When NbTiS4 (space group P-6m2) is calculated with rVV10, the volume is 19.9 A^3/atom.
When La4AgAuCu2Se8 (space group P2) (under uniaxial strain of +3% in the [010] direction) is calculated with PET-OMat-S (machine-learned potential), the elastic strain energy is 2.109 meV/atom and the uniaxial stress (tension positive) is 0.912 GPa.
When tetragonal PbTiO3 ((001) plane strained biaxially by +0.5%) is calculated with SCAN (remark: doubtful: it relaxed to a cell whose proportions differ from the given one's by over 8%), the half-trace of the in-plane stress tensor (compression negative) is 0.699 GPa.
When MgZrTa2O8 (space group Cm) (+1% biaxial strain in the (001) plane) is calculated with PBE (remark: doubtful), the hole effective mass m_h* harmonically averaged over directions is 1.408 m_e.
When TiSi3C4 (space group P3m1) is calculated with PBEsol, the lattice constant a is 3.127 angstrom, the cell parameter along the c axis is 20.76 angstrom, the mass density is 3.403 g cm⁻³ and the mean nearest-neighbor separation is 1.912 angstrom.
We ran SevenNet-0 (machine-learned potential) on Sc2PCl (space group Fmmm) (remark: doubtful: it relaxed to a cell whose proportions differ from the given one's by over 8%) and found that its lowest zone-centre optic mode frequency (negative when imaginary) is -110.6 cm-1.
When indium gallium telluride (In3GaTe4) (space group P3m1) ((0001) plane strained biaxially by -3%) is calculated with r2SCAN+D3(BJ), the hole effective mass m_h* harmonically averaged over directions is 0.262 m_e, the elastic strain energy is 15.24 meV/atom and the half-trace of the in-plane stress tensor (compression negative) is -2.436 GPa.
When Mn6SiSnC2 (space group P4/mmm) is calculated with SevenNet-0 (machine-learned potential) (remark: without LO-TO splitting), the top zone-centre optical mode is 624 cm-1.
We ran HSE06@PBE on Si3GeO8 (space group R-3) ((0001) plane strained biaxially by +3%) and found that its theoretical minimum direct band gap is 3.648 eV.
We ran PET-OMat-S+D3(BJ) (machine-learned potential) on Sc2InN3 (space group C2/m) (C2/m order with 50% unlike pairs) and found that its heat of formation is -1.35 eV atom⁻¹.
We ran r²SCAN on NaBaHfBiO6 (space group P42/mmc) and found that its energy difference ΔE with respect to the F-43m ordered configuration is 1.801 meV/atom.
We ran PBE+D3(BJ) on MgCdSTe (space group P3m1) and found that its lowest zone-centre optic mode frequency (negative when imaginary) is 39.86 cm-1.
We ran LDA on MnWSn intermetallic (space group P63/mmc) and found that its total magnetic moment per atom is 0.71 μ_B/atom.
When Ti2W2NiCu3 intermetallic (space group I4mm) is calculated with MACE-MPA-0 (machine-learned potential) (remark: without LO-TO splitting), the top zone-centre optical mode is 245 cm-1.
We ran PBEsol on mercury zinc telluride (HgZn5Te6) (space group Cm) and found that its heat of formation is -0.35 eV atom⁻¹.
When Ga7N2P5 (space group R3m) ((0001) plane strained biaxially by +1.5%) is calculated with PET-OMat-S (machine-learned potential), the volume is 18.6 A^3/atom.
We ran PBE0 on zinc hafnium titanium oxide (Zn2HfTiO6) (space group C2/m) and found that its theoretical bandgap energy is 4.68 eV.
When NaCl-type RbI is calculated with PBE, the hole effective mass m_h* harmonically averaged over directions is 1.236 m_e.
When ferroelectric LiNbO3 (space group R3c) (-1% uniaxial strain along [1-100]) is calculated with PBEsol (remark: doubtful), the electron effective mass is 1.42 m_e.
We ran PET-OMAD-S+D3(BJ) (machine-learned potential) on CaMg7Si4 (space group P-43m) and found that its volume is 21.2 A^3/atom.
When Ge3N4 (space group I-43d) is calculated with PBE0@PBE, the theoretical minimum direct band gap is 3.748 eV.
As measured, Sm3Ni6Ga2 (Im-3m) has a = 8.978 Å. We ran PBE on Sm3Ni6Ga2 intermetallic (space group Im-3m) and found that its lattice constant a is 8.980 angstrom.
When yttrium manganese tin germanide (YMn6Sn4Ge2) (space group P6/mmm) is calculated with PBEsol, the theoretical bandgap energy is 0.00 eV.
We ran MS2 on C15 MgZn2 ((001) plane strained biaxially by -3%) and found that its average DOS within approximately ±0.2 eV of the Fermi level is 0.241 states/eV per atom.
We ran LDA on CdMgSSe (space group P3m1) ([1-100] axis strained by +1.5%, remaining dimensions unchanged) and found that its hole effective mass m_h* harmonically averaged over directions is 0.379 m_e, its elastic strain energy is 1.449 meV/atom and its uniaxial stress (tension positive) is 1.246 GPa.
Measurements on InP (zinc-blende, F-43m) find a band gap of 1.29 eV. We ran HSEsol on indium phosphide (InP) (space group Pa-3) and found that its theoretical bandgap energy is 0.26 eV.
We ran PW91 on NiFe intermetallic (space group R-3m) (remark: doubtful: it includes the strain energy of another functional's geometry) and found that its energy per atom referenced to the P4mm structure is 47.00 meV/atom.
In the lab, unstrained ZrO2 (P21/c) shows a volume of 11.73 Å³/atom (298 K, diffraction). We ran MACE-MPA-0+D3(BJ) (machine-learned potential) on rutile-type ZrO2 (space group P42/mnm) ((001) plane strained biaxially by +0.5%) and found that its volume is 13.2 A^3/atom.
When tungsten molybdenum nitride (W3Mo2N5) (space group Cm) ((100) plane strained biaxially by +1%) is calculated with PET-OMat-S (machine-learned potential), the volume is 10.4 A^3/atom.
We ran PBE on gallium aluminum nitride (Ga5AlN6) (space group Cm) ((001) plane strained biaxially by +2.4%) and found that its lattice constant a is 17.04 angstrom, its unit-cell parameter b is 3.280 angstrom, its cell parameter along the c axis is 5.153 angstrom, its mass density is 5.301 g cm⁻³, its mean nearest-neighbor separation is 1.963 angstrom and its shortest center-to-vertex distance in the Al coordination polyhedron is 1.920 angstrom.
When BeZnO2 (space group P3m1) (-1.5% uniaxial strain along [1-100]) is calculated with PET-OMAD-S+D3(BJ) (machine-learned potential), the volume is 9.0 A^3/atom.
We ran rev-vdW-DF2 on iron zinc telluride (FeZnTe2) (space group P-4m2) ((001) plane strained biaxially by +2.4%) and found that its lattice constant a is 4.138 angstrom, its cell parameter along the c axis is 5.960 angstrom, its mass density is 6.126 g cm⁻³, its mean nearest-neighbor separation is 2.667 angstrom, its shortest center-to-vertex distance in the Te coordination polyhedron is 2.667 angstrom and its longest center-to-vertex distance in the Te coordination polyhedron is 2.667 angstrom.